DFT results

We ran HSE06 on Sn substituting for V (site 2 of 2) in a sheet of V2MoO8 (1 in 6) (remark: doubtful) and found that its ionization potential is 9.53 eV. We ran PBEsol on the neutral S vacancy (site 3 of 3) in a sheet of SnPt₂S₃Se₃ (simulation box of 27 atoms) (remark: doubtful) and found that its ionization potential is 4.95 eV. When the (112̄0) hexagonal cadmium(II) sulfide surface (thickness t = 8.3 Å) is calculated with PBEsol, the ionization potential is 6.13 eV. When CdS (P63mc) is measured, the ionisation energy is 7.26 eV (photoemission). We ran r²SCAN on a (100) slab of Sr₂TiSnO₆ (strontium titanium tin oxide) (No. 87) (thickness t = 11.2 Å) and found that its ionization potential is 6.53 eV. We ran PBE on a (112̄0) slab of Li₂NbBiO₆ (lithium niobium bismuth oxide) (No. 148) (thickness t = 7.9 Å) and found that its ionization potential is 7.03 eV. When the (010) SnGeN₂ surface (No. 46) (thickness t = 11.7 Å) is calculated with PBE, the ionization potential is 4.44 eV. When a sheet of GeAsSe (Pnna) (2 layers) is calculated with revPBE+D3(BJ), the ionization potential is 5.53 eV. We ran PBE+D3(BJ) on a freestanding sheet of CdHfCl₆ (cadmium hafnium chloride) (No. 146) (1-layer) and found that its ionization potential is 7.96 eV. When the (100) cesium lead tribromide surface (No. 140) (thickness t = 4.2 Å) is calculated with HSE06@PBE, the ionization potential is 6.49 eV. Measurements on CsPbBr3 (orthorhombic perovskite, Pnma) find an ionisation energy of 6.53 eV (film, UPS with fitted band onset). When a freestanding sheet of Sb₂SeTe₂ (No. 6) (1-layer) is calculated with HSE06@PBE (remark: doubtful), the ionization potential is 5.26 eV. We ran LDA on a (100) slab of AlGaAs₂ (aluminum gallium arsenide) (No. 115) (thickness t = 14.3 Å) and found that its ionization potential is 5.18 eV. When the (110) chalcopyrite copper gallium selenide surface (No. 122) (thickness t = 6.0 Å) is calculated with HSEsol, the ionization potential is 6.14 eV. When the (100) surface of InGa2Sb3 (I-4m2) (8.8 Å film) is calculated with PBEsol+D3(BJ), the ionization potential is 4.53 eV. We ran PBEsol on the (11-20) surface of Ga4AlP5 (R3m) (5.8 Å film) and found that its ionization potential is 5.47 eV. When a freestanding sheet of chromium trichloride (No. 12) (2 layers thick) is calculated with rSCAN, the ionization potential is 7.36 eV. We ran PBEsol on a freestanding sheet of platinum(IV) selenide and found that its ionization potential is 5.73 eV.